Calculated properties

K2CdCl4 in I4/mmm, no. 139 / GGA-PBEsol / stiffness matrix element C33: 43.26 GPa / stiffness matrix element C44: 6.63 GPa / Poisson's ratio (Voigt–Reuss–Hill average): 0.328 / vL (polycrystal): 3.647 km/s / isotropic aggregate VS: 1.844 km/s / Debye temperature from elastic wave velocities: 199.2 K
wurtzite BP / PBEsol on HSE06 bands+SOC / c-axis μp at 300 K: 1655 cm2/V·s; vs observed: BP (sphalerite, F-43m): hole mobility 70 cm²/(V s) (300 K, low-temperature form)
Nb2CN in P4/mmm, no. 123 / GGA-PBE / atomic volume: 11.0 Å3/atom
ordered In0.25Ga0.75As in P-4m2, no. 115 / GW (G0W0@PBE) / theoretical minimum direct band gap: 0.849 eV; vs observed: In0.25Ga0.75As (alloy, F-43m): band gap 1.18 eV (film, strained on GaAs, optical measurement)
SrGaGeH in P3m1 / PET-OMAD-S (machine-learned potential) / bulk modulus K: 49 GPa
NaCl-type SrS, (001) biaxial strain, ε = +1.2% / GGA-PBEsol / bulk modulus K: 49 GPa; vs observed: unstrained SrS (Fm-3m): bulk modulus 58 GPa (powder)
zinc-blende ZnSe / GGA-PBEsol / a-axis lattice constant: 5.638 Å / theoretical density: 5.350 g/cm^3 / avg. NN distance rNN: 2.441 Å / average distance between Se and its 4 nearest neighbours: 2.441 Å; vs observed: a = 5.666 Å (zincblende (B3)), density 5.27 g/cm³ (zincblende)
white tin (Sn), at 4.5 gigapascals / PBE+D3(BJ) / electronic DOS in a window of about ±0.2 eV centered on the Fermi energy: 0.441 states/eV per atom / mean Fermi speed: 13.38 10⁵ m/s